DFT results

zinc-blende SiGe (No. 216), +1% axial strain in the [110] direction | HSE | computed smallest direct gap: 2.482 eV
tetragonal SnGe3Se8 (No. 81) | r2SCAN50 | computed smallest direct gap: 4.624 eV
monoclinic SiO2 (No. 4), pressurized to 4 GPa | HSE | computed smallest direct gap: 7.708 eV; vs measured: SiO2 (P42/mnm) at ambient pressure: optical gap = 8.75 eV (single crystal, 290 K, optical absorption threshold)
Ga2Al3As5 (Imm2) | r²SCAN | computed smallest direct gap: 1.781 eV
smithsonite (ZnCO3) (No. 167) | DFT-LDA | computed smallest direct gap: 4.794 eV
monoclinic CdKCsO2 (No. 12) | vdW-DF3-opt1 | computed smallest direct gap: 1.217 eV
rhombohedral Ir4P4TeSe3 (No. 146), at the lattice parameters of Ir4As4TeSe3 | HSE | computed smallest direct gap: 2.325 eV
tetragonal Sc2MgGeN4 (No. 121) | r²SCAN | computed smallest direct gap: 3.527 eV
monoclinic SnCaSr2Te2Se2 (No. 10), +1.2% shear, axes [001] and [010] | BLYP | computed smallest direct gap: 1.821 eV
rhombohedral CdMgLi2N2 (No. 160), at the lattice parameters of Li2MgZnN2 | HSE | computed smallest direct gap: 2.002 eV
YAgSe2 (C2/m), +1% biaxial strain in the (010) plane, other dimensions held | HSE12 | computed smallest direct gap: 3.002 eV
tetragonal ZnBeTe2 (No. 115), +0.75% axial strain in the [001] direction | GGA-PBEsol | computed smallest direct gap: 1.950 eV
cubic TaAlCa2O6 (No. 225) | HSE | computed smallest direct gap: 5.209 eV
Cs2SrPb2Se4 (C2/m), -0.5% biaxial strain in the (001) plane | HSE | computed smallest direct gap: 1.725 eV | energy relative to the unstrained cell: 0.230 meV/atom | mean in-plane stress, positive in tension: -0.200 GPa
orthorhombic Al2GaScN4 (No. 25), under biaxial strain of +4.5% in the (001) plane | DFT-LDA | computed smallest direct gap: 2.673 eV
monoclinic SbB3O6 (No. 5) | PBE0 | computed smallest direct gap: 6.535 eV